Simulation summary

| Crystal | Space group | Case | expt. | Method | Remark | Result |
|---|---|---|---|---|---|---|
| Cs3Rb3Cl3IBr2 | No. 35 | - | - | r2SCAN | doubtful | hole effective mass mh* harmonically averaged over directions 1.470 m0 |
| NiO | No. 225 | (001) face, 4.1 Å thick film | NiO (Fm-3m): electron affinity 1.8 eV | LDA+U | not the ground state | E_vac − E_CBM 3.36 eV |
| Nb3Co4Al5 | Pm | - | - | SevenNet-0 (machine-learned potential) | - | volume 14.2 Å^3/atom |
| Al6AsP2Sb3 | No. 25 | - | - | PBEsol | - | density ρ 3.678 g/cc; avg. NN distance rNN 2.481 Å; lattice constant a 4.136 Å; b lattice parameter 12.49 Å; c 5.802 Å; average bond length from As to its 4 closest atoms 2.486 Å |
| Nb2C | No. 164 | - | - | LDA | - | average DOS within approximately ±0.2 eV of the Fermi level 0.494 states/eV per atom |
| rutile GeO2 | P42/mnm | neutral O interstitial, 24-atom cell | - | PBE | - | largest displacement of a host atom 0.575 Å |
| Ir4Pt2CoNiSi8 | No. 8 | - | - | PBEsol | - | heat of formation -0.73 eV per atom |
| SnSiGe8C2 | Cm | - | - | AM05 | doubtful: the cell and its end members may not have kept one structure | mixing enthalpy with respect to Cm SnGe4C and Cm SiGe4C -58.51 meV atom⁻¹ |
| Ca2MgPdZn | Imm2 | - | - | PET-MAD-S 1.6 (machine-learned potential) | - | arithmetic mean of the Voigt and Reuss shear moduli 19.41 GPa; isotropic Young's modulus in the Voigt–Reuss–Hill (VRH) scheme 50.50 GPa |
| ordered WS0.5Se1.5 | No. 12 | two-dimensional structure, 1-layer | - | HSE06@PBE | doubtful | E_vac − E_CBM 3.09 eV |
| Ga2Al3P4As | No. 8 | substitutional Zn on the Al site (ZnAl) (site 2 of 3), on 1 of 9 sublattice sites | - | LDA | - | computed maximum gap around the Fermi energy 1.292 eV; computed highest occupied to lowest unoccupied eigenvalue gap 0.000 eV |
| CuInTe2 | No. 115 | two-dimensional structure, 2 monolayers | - | HSE06 | - | E_vac − E_CBM 3.65 eV |
| Al2O3 | No. 148 | (11-20) face, 9.6 Å thick film | Al2O3 (phase not stated): mean surface energy 0.905 J/m² (polycrystal) | BLYP+D3(BJ) | doubtful: it includes the strain energy of another functional's geometry | surface energy γ 2.39 J m-2 |
| beta-Li3N | P63/mmc | neutral Li-on-N antisite, 24-atom cell, Li-rich | - | MACE-MPA-0 (machine-learned potential) | - | formation energy E_f 4.86 eV |
| TiAl2 | Cmmm | - | - | LDA (VWN) | - | average DOS within approximately ±0.2 eV of the Fermi level 0.453 states/eV per atom |
| B6P | No. 166 | neutral missing B atom (VB) (next to 6 B), 28-atom host supercell | undoped B6P (R-3m): band gap 3.35 eV | PBE | - | computed maximum gap around the Fermi energy 0.762 eV; computed highest occupied to lowest unoccupied eigenvalue gap 0.000 eV |